Simulation summary

Ga₃AlP₃As (space group R3m), -1.5% biaxial strain in the (11-20) plane | PET-OMat-S+D3(BJ) (machine-learned potential) | energy relative to the unstrained cell: 5.041 meV/atom | mean in-plane stress, positive in tension: -2.582 GPa
RuCo₂Si₆ (space group P3̄m1) | PET-OMat-S (machine-learned potential) | lowest optical phonon at the zone centre (negative if imaginary): 104.2 cm⁻¹
NbMoS₂Se₂ (space group P6̄m2) | PBE+D3(BJ) | density of states within about 0.2 eV of the Fermi level: 0.473 states/eV per atom
SrHfBi₂Sb₄ (space group P4/mmm) | GGA-PBE | volume: 28.8 Å³/atom
AgTaO3 (space group Pm-3m), +4.5% biaxial strain in the (001) plane, other dimensions held | HSEsol | calculated smallest direct gap: 3.265 eV
Ta₂O₅ (space group Pmmn), -1.5% biaxial strain in the (100) plane | GGA-PBE | volume: 13.9 Å³/atom; vs observed: unstrained Ta2O5 (Pmmm): volume 12.73 Å³/atom (diffraction)
Zr4CN3 (space group Pm-3m) | MACE-MPA-0 (machine-learned potential) | volume: 12.4 Å³/atom
Ba₆V₅PtO₁₈ (space group P1) | PBE+U | net magnetic moment: 0.17 μB/atom
SnSi₅C₆ (space group P3m1) | LDA (remark: doubtful: it includes the strain energy of another functional's geometry) | formation energy: -0.02 eV/atom
Sn₃S₅Se (space group P3m1) | PBE+D3(BJ) | mean electron effective mass: 0.37 m_e
Sb₄Se₃SI₄ (space group Pm), -1% uniaxial strain along [100] | PBE+D3(BJ) (remark: doubtful) | hole mass (harmonic mean over directions): 1.092 m_e
SnSi₂Ge₃ (space group I4̄m2) | r²SCAN | formation energy: 0.07 eV/atom
AlB2-type NbB2 (space group P6/mmm), +2.4% biaxial strain in the (0001) plane | GGA-PBEsol | lowest optical phonon at the zone centre (negative if imaginary): 415.3 cm⁻¹
niccolite (NiAs) | GGA-PBE | density of states within about 0.2 eV of the Fermi level: 0.600 states/eV per atom
CuGaOS (space group P3m1) | MACE-MPA-0 (machine-learned potential) | elastic constant C44: 18.01 GPa | Poisson's ratio (Hill average): 0.429
BaFe₂PAs (space group I4mm), +3% biaxial strain in the (110) plane | SCAN | density of states within about 0.2 eV of the Fermi level: 0.564 states/eV per atom | energy relative to the unstrained cell: 18.21 meV/atom | mean in-plane stress, positive in tension: 5.129 GPa
Pb2HfZrO6 (space group I4mm), +2% biaxial strain in the (110) plane | PET-OMat-S (machine-learned potential) | energy relative to the unstrained cell: 7.703 meV/atom | mean in-plane stress, positive in tension: 3.925 GPa
Mo2Ti2CN3 (space group P3m1) | GGA-PBE | density of states within about 0.2 eV of the Fermi level: 0.541 states/eV per atom | spin polarisation near the Fermi level: -21.31 % | largest spin moment on one atom: 0.463 μB
Al4B3P7 (space group Cm) | PBEsol+D3(BJ) | hole mass (harmonic mean over directions): 0.348 m_e
B₂CS (space group P3m1) | GW (G0W0@PBE) | calculated smallest direct gap: 4.832 eV
RuCuAl₂ (space group Cmmm), -1% biaxial strain in the (100) plane | optB88-vdW | calculated band gap: 0.00 eV
AuGaH₄ (space group Cmmm) | PBE+D3(BJ) | calculated band gap: 0.00 eV
TiVSe₂Te₂, two-dimensional (2D) nanosheet, +2% biaxial strain in its plane | GGA-PBEsol (remark: doubtful) | work function: 4.83 eV
rock-salt BiSe, at 3 GPa | GGA-PBE | calculated band gap: 0.00 eV
Pd₄Au₃Ag₂In₃ (space group P3̄m1), at 12 GPa | r²SCAN | change in volume: -7.055 %
Sc5In2N7 (space group I4/mmm), at 3 GPa | PET-OMat-S (machine-learned potential) | volume: 11.8 Å³/atom
beta-Hg | PET-MAD-S 1.6 (machine-learned potential) (remark: doubtful: it relaxed to a cell whose proportions differ from the given one's by over 8%) | elastic constant C44: 4.23 GPa | Poisson's ratio (Hill average): 0.440 | longitudinal speed of sound in a polycrystal: 1.392 km/s | transverse speed of sound in a polycrystal: 0.457 km/s | elastic Debye temperature: 51.55 K; vs observed: Debye temperature 93 K (β (tetragonal)); Hg (solid, R-3m): Poisson's ratio 0.364 (83 K), longitudinal speed of sound 1.7 km/s (solid, probably near melting point)
Na₃LiS₄ (space group P3̄m1), +2.4% biaxial strain in the (0001) plane | GGA-PBEsol | volume: 21.1 Å³/atom
LaYAu₂Bi₄ (space group P4mm), -2% uniaxial strain along [100] | PET-OMat-S (machine-learned potential) | energy relative to the unstrained cell: 1.596 meV/atom | uniaxial stress, positive in tension: -0.932 GPa
InGa2Al2N5 (space group R3m), +3% uniaxial strain along [1-100] | GGA-PBEsol | hole mass (harmonic mean over directions): 0.586 m_e | energy relative to the unstrained cell: 8.073 meV/atom | uniaxial stress, positive in tension: 7.487 GPa
KSbO₂S (space group P4mm), +6.75% shear strain between [001] and [110] | MACE-MPA-0 (machine-learned potential) | energy relative to the unstrained cell: 6.548 meV/atom | shear stress: 1.589 GPa
MgZnO2 (space group P3m1), -0.8% uniaxial strain along [11-20] | PET-OMAD-S (machine-learned potential) | volume: 11.8 Å³/atom